Calculated properties

formula & space group & system & theory & remark & V/N [Å^3/atom] & expt. \\
\hline
AgZn$_2$AlO$_4$ & I$\bar{4}$2m, tetragonal & - & SevenNet-0 (machine-learned potential) & - & 13 & - \\
ordered Zr$_{0.5}$Ti$_{0.5}$N & R$\bar{3}$m, rhombohedral & - & PET-OMat-S (machine-learned potential) & - & 11 & - \\
K2PtSeS & C2/c & - & r²SCAN+SOC & - & 26 & - \\
SnPbAuCl$_7$ & P1, triclinic & - & DFT-PBEsol & - & 27 & - \\
Sr$_2$ZrMnO$_6$ & Fm$\bar{3}$m, cubic & - & DFT-PBEsol & not the ground state & 12 & - \\
HfAg$_5$ & P4/mmm, tetragonal & - & MACE-MPA-0 (machine-learned potential) & - & 19 & - \\
KAuC2 & P42/mmc & - & DFT-r2SCAN & - & 25 & - \\
HfGaAl2 & I4/mmm & - & PET-OMat-S (machine-learned potential) & - & 17 & - \\
Cu3AsSe4 & P-43m & at 0.5 GPa & DFT-r2SCAN & - & 21 & - \\
NaAl$_2$S$_3$I & Cm, monoclinic & under biaxial strain of -2.25% in the (001) plane & r²SCAN+rVV10 & - & 25 & - \\
MgTe & Fm$\bar{3}$m, cubic & under biaxial strain of +4.5% in the (111) plane & DFT-r2SCAN & - & 28 & unstrained MgTe (P63mc): volume 32.42 Å³/atom (diffraction) \\
Sc$_2$S$_3$ & Pnma, orthorhombic & - & DFT-HSE06 & - & 18 & - \\
Mo$_2$Si$_3$C$_5$ & R3m, rhombohedral & under biaxial strain of -1% in the (0001) plane & DFT-r2SCAN & - & 11 & - \\
BaSrZnMoO$_6$ & F$\bar{4}$3m, cubic & - & DFT-r2SCAN & - & 13 & - \\
Cd3Zn2Sn & P4/mmm & - & DFT-PBEsol & - & 20 & - \\
KYSSe & R3m, rhombohedral & - & PET-OMat-S (machine-learned potential) & - & 28 & - \\
TaAlCo$_4$ & F$\bar{4}$3m, cubic & - & TM & - & 12 & - \\
Ba$_2$OsBiO$_6$ & R$\bar{3}$, rhombohedral & -0.75% uniaxial strain parallel to [1$\bar{1}$00] & r²SCAN+D3(BJ) & not the ground state; doubtful: the cells may differ in a second way, such as a distortion that only some of them made, so their differences needn't come from the stated change & 15 & - \\
W$_3$Cu$_2$ & I4/mmm, tetragonal & - & DFT (LDA) & - & 14 & - \\
HgHf2Ti & P4/mmm & - & r²SCAN+SOC & - & 20 & - \\
SrH4O2Cl2 & C2/m & - & DFT-HSE06 & doubtful: it relaxed to a cell whose proportions differ from the given one's by over 8% & 19 & SrH4O2Cl2 (C2/c): volume 13.43 Å³/atom (300 K, diffraction) \\
AlAgCu2 & P4mm & - & DFT-PBEsol & - & 13 & - \\
LiHg$_2$BSe$_4$ & I$\bar{4}$, tetragonal & - & PBE0 & - & 23 & - \\
Ga$_2$AlAsSb$_2$ & P3m1, trigonal & - & DFT-r2SCAN & - & 27 & - \\
PF3 & Ama2 & - & r²SCAN+D3(BJ)-ATM & - & 17 & - \\
Pb$_2$Sn$_4$Se$_5$Te & P3m1, trigonal & - & MACE-MPA-0 (machine-learned potential) & - & 29 & - \\
MgLaAg2 & R-3m & - & PET-OMAD-S (machine-learned potential) & - & 24 & - \\
AgAu$_2$SF$_2$ & Immm, orthorhombic & - & DFT-r2SCAN & - & 17 & - \\
In4GaP2Sb3 & R3m & +1.6% biaxial strain in the (0001) plane & DFT-HSE06 & - & 31 & - \\
Y$_5$InN$_6$ & P2/m, monoclinic & under biaxial strain of +0.8% in the (010) plane & r²SCAN+D3(BJ) & - & 14 & - \\
MgZn2Se3 & I-4m2 & -3% biaxial strain in the (001) plane & optPBE-vdW & - & 24 & - \\
KVOBr$_3$Cl & P1, triclinic & - & DFT-r2SCAN & - & 27 & - \\